DFT results

r²SCAN predicts that TaNb2Co6Cu3 (space group Immm, no. 71) has a polycrystalline longitudinal sound velocity of 5.617 km/s, a shear sound speed (polycrystalline) of 2.612 km/s and a θD from the mean sound velocity of 380.8 K.

PET-MAD-S 1.6 (machine-learned potential) predicts that ZrV4Mo (space group F-43m, no. 216) has a polycrystalline longitudinal sound velocity of 5.693 km/s, a shear sound speed (polycrystalline) of 2.849 km/s and a θD from the mean sound velocity of 384.8 K.

r²SCAN predicts that ScBiV2O8 (space group I-4m2, no. 119) has a polycrystalline longitudinal sound velocity of 6.299 km/s, a shear sound speed (polycrystalline) of 3.045 km/s and a θD from the mean sound velocity of 432.3 K.

PET-OMat-S (machine-learned potential) gives TiTaW2 (space group F-43m, no. 216) a polycrystalline longitudinal sound velocity of 4.173 km/s, a shear sound speed (polycrystalline) of 1.575 km/s and a θD from the mean sound velocity of 208.5 K.

r²SCAN gives Ba2SrCa3Mg6 (space group C2/m, no. 12) a polycrystalline longitudinal sound velocity of 3.876 km/s, a shear sound speed (polycrystalline) of 2.237 km/s and a θD from the mean sound velocity of 224.8 K.

PBEsol gives Pb3SiGe8 (space group P1, no. 1) a polycrystalline longitudinal sound velocity of 3.812 km/s, a shear sound speed (polycrystalline) of 2.162 km/s and a θD from the mean sound velocity of 239.9 K.

PBEsol gives alpha-NiS a polycrystalline longitudinal sound velocity of 5.670 km/s, a shear sound speed (polycrystalline) of 1.960 km/s and a θD from the mean sound velocity of 284.0 K. Experiment gives NiS (P63/mmc) a Debye temperature of 373 K (calorimetric, low-temperature heat capacity).

PET-OMAD-S (machine-learned potential) gives γ-CuI a polycrystalline longitudinal sound velocity of 3.397 km/s, a shear sound speed (polycrystalline) of 1.594 km/s and a θD from the mean sound velocity of 179.3 K. Experiment gives CuI (F-43m) a longitudinal speed of sound of 2.797 km/s (zincblende, single crystal, 300 K, Hill average of single-crystal constants, ultrasonic pulse) and a Debye temperature of 181 K (zincblende).